PbGe4C in I-4m2, #119, under an applied pressure of 3 GPa / HSE06 / volume 20 Å^3/atom
BiHgLiF6 in P3, #143 / SCAN+rVV10 / volume 12 Å^3/atom
NaGeSb in P63mc / vdW-DF3-opt2 / volume 28 Å^3/atom
GaIn3P3Sb in Pm, #6 / HSE06 / volume 26 Å^3/atom
SnCdLi2Br6 in R3, #146, (10-10) in-plane biaxial strain of +0.75% / HSE06 / volume 28 Å^3/atom
GaAuYMg in F-43m, #216, +2% [110] uniaxial strain / HSE06 / volume 21 Å^3/atom
tungsten hexachloride in R-3, #148 / rVV10 / volume 25 Å^3/atom [observed: volume 25.50 Å³/atom (diffraction)]
Au4Rb3Cs3I2 in C2/m, #12 / r2SCAN+D3(BJ)-ATM+SOC / volume 47 Å^3/atom